GaGeMn6 (P4/mmm, #123) (+1% (100) biaxial strain) was studied in PET-OMat-S (machine-learned potential), where its volume equals 12.2 Å^3/atom.
C4H12Cl2CuN20 (P4nc, #104) was studied in r2SCAN+D3(BJ), where its modulus of rigidity (Hill average) equals 10.89 GPa, its modulus of elasticity (Hill average) equals 27.98 GPa, its stiffness matrix element C11 equals 34.95 GPa, its stiffness matrix element C12 equals 23.80 GPa, its stiffness matrix element C13 equals 12.74 GPa and its stiffness matrix element C33 equals 30.40 GPa.
CoPd4Pt3 (C2/m, #12) was studied in HSEsol, where its magnetic moment per atom equals 0.62 μB per atom.
AsSc4Se3Te (P1, #1) (P1 ordering) was studied in PET-OMAD-S (machine-learned potential), where its modulus of rigidity (Hill average) equals 40.30 GPa, its modulus of elasticity (Hill average) equals 98.73 GPa, its highest phonon frequency at q = 0 for the cell used in the calculation equals 269.6 cm⁻¹, its ΔE relative to the Cm configuration equals -5.493 meV per atom, its Poisson's ratio from the Hill-averaged bulk and shear moduli equals 0.225 and its polycrystalline longitudinal elastic wave velocity vl equals 4.740 km/s.
indium monotelluride (InTe) (Fm-3m, #225) was studied in HSE, where its computed band gap equals 0.00 eV. Measurements on InTe (I4/mcm) find a band gap of 0.22 eV (polycrystal, optical absorption).
Within r²SCAN, ordered Hf0.5Zr0.5Si (P4/mmm, #123) ([100] axis strained uniaxially by +2%) (remark: without LO-TO splitting) is found to have an ω_max(Γ) of 358 cm⁻¹.
Within GGA-PBEsol, ordered Sc0.25Al0.75N (P-43m, #215) is found to have a volume of 11.4 Å^3/atom.
O6RhRuSr2 (R-3, #148) was studied in CHGNet 0.3.0 (machine-learned potential), where its modulus of rigidity (Hill average) equals 38.92 GPa, its modulus of elasticity (Hill average) equals 107.2 GPa, its stiffness matrix element C11 equals 204.9 GPa, its stiffness matrix element C12 equals 133.6 GPa, its stiffness matrix element C13 equals 112.1 GPa and its stiffness matrix element C33 equals 192.9 GPa.
Within r²SCAN, ilmenite-type zinc metatitanate (R-3, #148) (under biaxial strain of +3% in the (0001) plane, other dimensions fixed) (remark: doubtful) is found to have a hole effective mass (harmonic mean over directions) of 1.608 mₑ.
Within SevenNet-l3i5+D3(BJ) (machine-learned potential), Ge6H16O4P2 (P-1, #2) (remark: without LO-TO splitting) is found to have an ω_max(Γ) of 2815 cm⁻¹.
Within r2SCAN+D3(BJ), FeO4 (I-42m) is found to have a modulus of rigidity (Hill average) of 7.96 GPa, a modulus of elasticity (Hill average) of 20.59 GPa, a stiffness matrix element C11 of 35.03 GPa, a stiffness matrix element C12 of 2.61 GPa and a stiffness matrix element C13 of 10.56 GPa.
CaTiAs2O8 (C2/m) was studied in MACE-MPA-0 (machine-learned potential), where its lowest optical-branch frequency at the BZ center (negative for an imaginary mode) equals 58.98 cm⁻¹.